Computed values

* CuKNd2S4 in Cmcm, #63: hybrid DFT (HSE06) (remark: 4f levels left out) computed bandgap energy 1.8 eV
* (001) Au5Hf12Os4Re5 surface in C2/m, #12: DFT (r2SCAN) (remark: on the HfAu side of (001), next to Hf) r2SCAN dissociative adsorption energy of H2O (adjacent fragments) -2.36 eV
* Fe2O5Sr2 in Ima2, #46: DFT (r2SCAN) mean atomic volume 13 Å3/atom; vs measured: volume = 13.57 Å³/atom (diffraction)
* CdO8P2Sr2 in R3, #146: DFT (r2SCAN) net magnetic moment μ 0.0 Bohr magnetons per atom